KNi2CrF8 (space group C2/m) by r2SCAN+U+rVV10 → cell volume per atom 15 Å³/atom
La(SeO4)Br (space group Pc) by r²SCAN → ρ_calc 5.28 g/cm^3, energy above the lowest-energy combination of other phases 11 meV atom⁻¹, cohesive energy of the solid 4.59 eV per atom
CuAu (space group Imma) by r²SCAN → total magnetic moment per atom 0.0 Bohr magnetons per atom
Rb3K2Au4Cl (space group R-3m) by r²SCAN → ρ_calc 5.96 g/cm^3, cohesive energy of the solid 2.56 eV per atom
NbSe2I2 (space group C2/m) by r2SCAN+rVV10 → cell volume per atom 30 Å³/atom
K2LiInSb2 (space group Ibam) by r2SCAN+rVV10 → ρ_calc 3.91 g/cm^3, energy above the lowest-energy combination of other phases 18 meV atom⁻¹, cohesive energy of the solid 2.59 eV per atom
Mn3MoO6 (space group R3) by r²SCAN → maximum local magnetic moment 3.99 μ_B, μ0M 0.00 T, min(E_non-FM) − EFM -64.4 meV per magnetic atom
FeF2 (space group Pbcn) by GGA-PBE → maximum local magnetic moment 3.38 μ_B, μ0M 0.00 T, min(E_non-FM) − EFM -51 meV per magnetic atom [experimental value: FeF2 (amorphous): saturation moment per atom = 1.3 μB (film, approximate; saturated at high field, below 21 K, magnetization); FeF2 (rutile, P42/mnm): ordered moment = 4.05 μB (powder, for Fe, neutron diffraction)]